At the DFT-HSE06 level, the ordered Hf₀.₂₅Zr₀.₅Ti₀.₂₅N(010) surface [C2/m] (4.7 Å thick film) shows a theoretical VBM–CBM gap of 0.00 eV.
At the DFT-PBEsol level, V3WCr [C2/m] shows a min. optical phonon freq. at Γ (imag. as negative) of 100.0 cm⁻¹.
At the DFT-HSE06 level, Cs₄Fe₂O₅ [C2/c] (remark: not the ground state) shows a theoretical largest energy gap near the Fermi level of 2.851 eV, a theoretical energy gap between occupied and unoccupied states of 2.851 eV and a highest spin magnetic moment among all atomic sites of 3.862 μ_B.
At the SCAN0 level, Bi substituting for Ga in wolframite-type GaTaO4 [P2/c] (1 in 4) shows a theoretical largest energy gap near the Fermi level of 4.737 eV and a theoretical energy gap between occupied and unoccupied states of 4.737 eV. Experimentally, undoped GaTaO4 (P2/c) has a band gap of 4.61 eV (powder, diffuse reflectance).
According to vdW-DF3-opt1, ScNi2In [Fm-3m] has an electronic density of states near the Fermi level (within about 0.4 eV) of 0.663 states/eV per atom.
According to HSEsol, a sheet of HfS₂ (hafnium disulfide) [R3̄m] (3-layer stack) has a theoretical lowest direct band-gap energy E_dir of 2.807 eV.
At the SOGGA level, the LaYBi(001) surface [I4/mmm] (8.9 Å thick film) shows a vacuum work function of 2.71 eV.
At the DFT-r2SCAN level, Mg_Cu in CaLaCuSe₂Te [Cmcm] (1 in every 6 substituted) shows a substitutional energy of -0.21 eV.
At the HSEsol level, the NbCoAl(010) surface [Pnma] (7.7 Å thick film) shows a vacuum work function of 4.73 eV.
According to r2SCAN+rVV10, a sheet of MnNiS₄ [C2/m] (2-layer stack) has an average nearest-neighbor distance of 2.276 Å, a thickness between the outermost atoms of 8.141 Å and an average interlayer distance d of 5.559 Å.
At the optB86b-vdW level, SrZn₂F₆ [C2/m] shows a theoretical largest energy gap near the Fermi level of 4.453 eV and a theoretical energy gap between occupied and unoccupied states of 4.453 eV.
At the BEEF-vdW level, the La₂Sc(101̄0) surface [R32] (7.1 Å thick film) shows a vacuum work function of 2.97 eV.
According to DFT-PBEsol, the RbNa₂H₃(100) surface [Immm] (7.6 Å thick film) has a surface energy per unit area of 0.30 J m⁻².
According to DFT (LDA), a neutral F interstitial in BiSF [Pnma] (24-atom cell) has a M_tot per cell of 1 μ_B and a highest spin magnetic moment among all atomic sites of 0.313 μ_B.
At the optB86b-vdW level, TiMoCN [P6₃mc] shows an electronic density of states near the Fermi level (within about 0.4 eV) of 0.614 states/eV per atom, a spin polarization near the Fermi level of 4.13 % and a highest spin magnetic moment among all atomic sites of 0.528 μ_B.
According to DFT-r2SCAN, neutral V_Ge in AgBGeO₄ [I4̄] (vs. pure elements, 28 atoms/cell) has an energy of formation of 8.08 eV.
According to DFT-r2SCAN, the Hf₂ZrNbN₄(100) surface [I4̄m2] (4.5 Å thick film) has a surface energy per unit area of 1.49 J m⁻².
According to HSE03, the CaSc₄Ga₅(101) surface [P4/mmm] (9.9 Å thick film) has a theoretical VBM–CBM gap of 0.00 eV.
According to r2SCAN+D4, the ordered Mg₀.₄Cd₀.₂Zn₀.₄Se(100) surface [I4̄m2] (4.1 Å thick film) has a surface energy per unit area of 0.45 J m⁻².
At the r2SCAN+D3(BJ) level, YTa₁₅Se₈ [I4mm] shows a cell length a of 6.758 Å and a cell parameter along the c axis of 19.97 Å.
At the PET-OMAD-S (machine-learned potential) level, Y₂NbVSe₈ [I4̄] shows a highest Γ-point phonon frequency of the simulation cell of 333.9 cm⁻¹.
At the DFT-r2SCAN level, the (110) surface of Hf4CN [I41md] (8.0 Å film) shows a surface energy per unit area of 2.66 J m⁻².
At the DFT-PBEsol level, the (10-11) surface of Ti6Ni7 [R-3m] (8.1 Å film) shows an electronic density of states near the Fermi level (within about 0.2 eV) of 1.296 states/eV per atom, a spin polarization near the Fermi level of 5.92 % and a highest spin magnetic moment among all atomic sites of 0.582 μ_B.
According to DFT-PBEsol, Zr₂NbAu [P4/mmm] (remark: without LO-TO splitting) has a highest optical phonon frequency at Γ of 205 cm⁻¹.
At the HSE12s level, neutral V_Cl in AmCl₃ (americium(III) chloride) [P6₃/m] (24-atom supercell) shows a M_tot per cell of 37 μ_B and a highest spin magnetic moment among all atomic sites of 6.822 μ_B.
According to DFT-PBEsol, a neutral Nb vacancy (site 2 of 2) in TiNb2WAl12 [Cmm2] (48-atom cell, from the pure elements) has an energy of formation of 2.47 eV.
At the DFT-HSE06 level, the (100) surface of Ni3CuAl2 [Cmmm] (6.9 Å film) shows a theoretical VBM–CBM gap of 0.00 eV.
At the DFT-r2SCAN level, a neutral In vacancy in Fr2AgInCl6 [Fm-3m] (40-atom cell) (remark: doubtful: the moment doesn't fit the electron count, so bands are partly filled on this k-mesh) shows a M_tot per cell of 2 μ_B and a highest spin magnetic moment among all atomic sites of 0.255 μ_B.
According to TASK, the RaPo(110) surface [Fm3̄m] (12.9 Å thick film) has an ionization potential of 3.67 eV.
According to DFT-PBEsol, UAu₂Al₂ [Cmme] (remark: not the ground state) has a volume of 19.1 Å^3/atom.
According to DFT (LDA), the (10-10) surface of ScTiSnN [P63mc] (13.7 Å film) (remark: doubtful: it includes the strain energy of another functional's geometry) has a surface energy per unit area of 2.29 J m⁻².
At the r2SCAN+D4 level, CsK₁₁Ga₁₂H₁₂ [P1] (distant pair) (remark: doubtful: it includes the strain energy of another functional's geometry) shows an energy of the pair relative to the two isolated defects of -0.010 eV.